Computed values

- BaYCuSe3 [Cmcm], -2% biaxial strain in the (001) plane: PET-MAD-S 1.6 (machine-learned potential) atomic volume 25.2 Å³/atom
- diamond (carbon), (110) biaxial strain, ε = -1.5%: DFT-PBEsol atomic volume 5.5 Å³/atom [experiment: unstrained C (Fd-3m): volume 5.67 Å³/atom (293 K, diffraction)]
- AuTi3 [I4/mmm, #139]: TPSS atomic volume 16.5 Å³/atom [experiment: AuTi3 (Pm-3m): volume 17.83 Å³/atom (diffraction)]
- ZnSiN2 (zinc silicon nitride) [R3m, #160], external pressure of 9 GPa: PET-OMat-S (machine-learned potential) atomic volume 10.2 Å³/atom